formula & space group & case & lab value & method & volume [Å³/atom] \\
\hline
NaNd12Te14 & Pmma & no spin & - & r2SCAN+rVV10 & 33 \\
La$_2$NiSiO$_6$ & R$\bar{3}$ & - & - & DFT-r2SCAN & 11 \\
LiZrTaNbC2S2 & P63mc & - & - & DFT-r2SCAN & 14 \\
Ca$_2$SnON$_2$ & P$\bar{3}$m1 & - & - & r2SCAN+rVV10 & 13 \\
K2UW2O10 & Pnma & - & volume = 15.20 Å³/atom (diffraction) & DFT-r2SCAN & 16 \\
MnSnSi$_2$O$_6$ & C2/c & - & - & r2SCAN+U & 12 \\
In$_2$Hf$_2$Ta$_2$N$_3$ & P$\bar{3}$m1 & - & - & DFT-r2SCAN & 15 \\
ordered GeTe$_{0.5}$Se$_{0.5}$ & P6$_3$mc & - & - & DFT-r2SCAN & 27 \\
Ni$_{12}$GaTe$_{20}$Br$_3$ & P$\bar{3}$m1 & - & - & r2SCAN+rVV10 & 24 \\
ordered Sn$_{0.75}$Ge$_{0.25}$Se & Pmc2$_1$ & - & - & r2SCAN+rVV10 & 26 \\
SrLaAlO$_4$ & Cmcm & - & - & DFT-r2SCAN & 13 \\
Ti$_3$Al$_2$N$_2$ & R$\bar{3}$m & - & - & r2SCAN+rVV10 & 12 \\
ZnH$_2$ & I$\bar{4}$2d & - & - & DFT-r2SCAN & 12 \\
ordered Ba$_{0.5}$Sr$_{0.5}$Ca$_2$Ru$_4$Si$_4$ & P4mm & - & - & DFT-r2SCAN & 21 \\
ZrTi$_2$C$_3$ & P$\bar{3}$m1 & - & - & r2SCAN+rVV10 & 11 \\
Mg$_2$MnGeO$_6$ & R$\bar{3}$ & - & - & r2SCAN+U & 10 \\
Rb2BaO2 & P-3m1 & - & - & DFT-r2SCAN & 26 \\
Si$_3$CO$_4$ & Cmcm & - & - & DFT-r2SCAN & 12 \\
Ag$_2$CdSnS$_4$ & Pm & - & - & r2SCAN+rVV10 & 24 \\
FeNi5Ga2 & P4/mmm & - & - & DFT-r2SCAN & 11 \\
AgMg$_{26}$Se$_{26}$At & R3m & - & - & HSEsol & 26 \\
Ca$_2$NiOs$_3$ & P6$_3$/mmc & - & - & DFT-r2SCAN & 17 \\
ReOsAlSi$_2$ & I4mm & - & - & DFT-r2SCAN & 13 \\
InO & I4/mmm & - & - & DFT-r2SCAN & 18 \\